Calculated properties

NaHg2GaTe4 (I-42m) by DFT (PBEsol) => atomic volume 34.1 A^3/atom
tetragonal Al1 Cu1 Mo1 (P4/nmm, tetragonal) by PET-MAD-S 1.6 (machine-learned potential) => atomic volume 14.0 A^3/atom
trigonal Cl6 K1 Mg1 P1 (P312, trigonal), (10-10) plane strained biaxially by +3.6% by vdW-DF3-opt1 => atomic volume 27.2 A^3/atom
BaCaAuAg (F-43m) by HISS => atomic volume 30.2 A^3/atom
trigonal Ac1 Cu1 O6 S1 (P312, trigonal) by SevenNet-l3i5+D3(BJ) (machine-learned potential) => atomic volume 11.9 A^3/atom
cubic Mg2 Si1 (Fm-3m, cubic) by TM => atomic volume 20.7 A^3/atom; vs experimental value: volume = 21.22 Å³/atom (diffraction)
tetragonal Ag2 I4 Te1 (I4/m, tetragonal), (100) plane strained biaxially by -0.8% by hybrid DFT (HSE06) => atomic volume 39.1 A^3/atom
tetragonal Al1 Au2 Ga1 Se4 (I-42m, tetragonal) by WC => atomic volume 24.3 A^3/atom
CaClBr (P21/m) by OFR2 => atomic volume 27.1 A^3/atom
tetragonal Cu2 Ge4 Ta1 Ti1 (P4mm, tetragonal) by DFT (r2SCAN) => atomic volume 14.9 A^3/atom
rocksalt ZrC, (110) plane strained biaxially by -1.5% by DFT (LDA) => atomic volume 12.3 A^3/atom; vs experimental value: unstrained ZrC (Fm-3m): volume = 12.98 Å³/atom (298 K, diffraction)
hexagonal Pb1 Si1 Sn2 (P-6m2, hexagonal) by DFT (LDA) => atomic volume 30.1 A^3/atom
monoclinic In1 S3 Sc1 (P21/m, monoclinic), under uniaxial strain of +1.5% in the [010] direction by DFT (LDA) => atomic volume 23.8 A^3/atom
tetragonal Cu2 Se2 Sr1 (I4/mmm, tetragonal) by DFT (r2SCAN) => atomic volume 20.2 A^3/atom
hexagonal Cu1 Se7 Sn1 Y3 (P63, hexagonal) by DFT (LDA) => atomic volume 22.6 A^3/atom
GaCl2I (P-1) by HSE06+D3 => atomic volume 34.6 A^3/atom
cubic As1 Mg1 Na1 (F-43m, cubic) by DFT (r2SCAN) => atomic volume 22.7 A^3/atom; vs experimental value: As1 Mg1 Na1 (P4/nmm): volume = 23.18 Å³/atom (diffraction)
tetragonal Al1 In1 N2 (P-4m2, tetragonal) by PET-MAD-S 1.6 (machine-learned potential) => atomic volume 12.8 A^3/atom
RaSrO2 (R-3m) by r2SCAN+D3(BJ) => atomic volume 19.9 A^3/atom
Ga4AlP4As (Imm2), -1.6% biaxial strain in the (010) plane by DFT (r2SCAN) => atomic volume 20.3 A^3/atom
rhombohedral Ca1 La2 O6 Ti1 (R-3, rhombohedral) by DFT (r2SCAN) => atomic volume 13.6 A^3/atom
cubic Ni3 Se4 V1 (P-43m, cubic) by vdW-DF-cx => atomic volume 19.0 A^3/atom
tetragonal Cu2 Hg1 Te4 Ti1 (I-42m, tetragonal) by DFT (PBEsol) => atomic volume 28.0 A^3/atom
ZnHgTi2O6 (R3) by DFT (r2SCAN) => atomic volume 11.2 A^3/atom
tetragonal Hf1 N4 Ta2 V1 (P4mm, tetragonal) by r2SCAN+rVV10 => atomic volume 10.4 A^3/atom
MgLa2 (P4/mmm) by DFT (r2SCAN) => atomic volume 33.6 A^3/atom
rhombohedral N1 Zr1 (R3m, rhombohedral) by DFT (r2SCAN) => atomic volume 12.3 A^3/atom; vs experimental value: N1 Zr1 (Fm-3m): volume = 11.99 Å³/atom (diffraction)
monoclinic Cu2 Hg1 Se1 Sn1 Te3 (Cm, monoclinic) by hybrid DFT (HSE06) => atomic volume 29.0 A^3/atom
R-Nb2O5, under uniaxial strain of -3% in the [001] direction by DFT (PBEsol) => atomic volume 13.6 A^3/atom; vs experimental value: unstrained Nb2O5 (C2/m): volume = 14.64 Å³/atom (diffraction)
SrLuCuSe3 (Cmcm) by r2SCAN+SOC => atomic volume 23.7 A^3/atom
NaPd2 (Fd-3m) by DFT (r2SCAN) => atomic volume 17.7 A^3/atom
orthorhombic Cu1 O5 Sr3 Zn1 (Imm2, orthorhombic) by DFT (PBEsol) => atomic volume 13.9 A^3/atom